Simulation summary

ThSi2-type YSi2 (I41/amd), (110) surface, 11.1 Å film
functional: r²SCAN
theoretical energy band gap: 0.00 eV
experimental value: bulk YSi2 (phase not stated): band gap 0 eV (metallic, no gap)

C₂SSiTi₄ (#187), (112̄0) surface, 7.7 Å film
functional: LDA
theoretical energy band gap: 0.00 eV

AuSn (#62), (010) surface, 10.7 Å film
functional: GGA-PBEsol
theoretical energy band gap: 0.00 eV
experimental value: bulk AuSn (B8_1, P63/mmc): band gap 0 eV (a metal, no gap)

InLa₃Ru (#194), (101̄0) surface, 6.5 Å film
functional: HSEsol
theoretical energy band gap: 0.00 eV

Ba₂HfS₆Zr (#99)
functional: GGA-PBEsol
theoretical energy band gap: 0.47 eV

Br₄I₂Rb₂Ti (#12), (010) surface, 11.2 Å film
functional: AM05
theoretical energy band gap: 1.25 eV

Al₈Mo₂W (#12), (100) surface, 13.5 Å film
functional: GGA-PBEsol
theoretical energy band gap: 0.00 eV

Sb2SSe2 (Cm)
functional: HSE06+D3(BJ)
theoretical energy band gap: 0.70 eV
experimental value: Sb2SSe2 (alloy, Pnma): band gap 1.25 eV (nanostructure, optical absorption)

CrHf₆PbSn (#174)
functional: rSCAN
theoretical energy band gap: 0.00 eV

CdCuGd (#189), (101̄0) surface, 6.4 Å film
functional: HSE03
theoretical energy band gap: 0.00 eV

Al₃Ti₄ (#65)
functional: r²SCAN
theoretical energy band gap: 0.00 eV

Au₃Ba₈CuIr₄ (#160)
functional: optPBE-vdW
theoretical energy band gap: 0.00 eV

Ca2Mg6Y (P6/mmm), (11-20) surface, 13.6 Å film
functional: HSEsol
theoretical energy band gap: 0.00 eV

MgSr₄Zn₃ (#139)
functional: HSE06
theoretical energy band gap: 0.00 eV

AuInZr (#186), (112̄0) surface, 11.4 Å film
functional: HSE06
theoretical energy band gap: 0.00 eV

Pt₃Ru₄ (#139)
functional: HSE06
theoretical energy band gap: 0.00 eV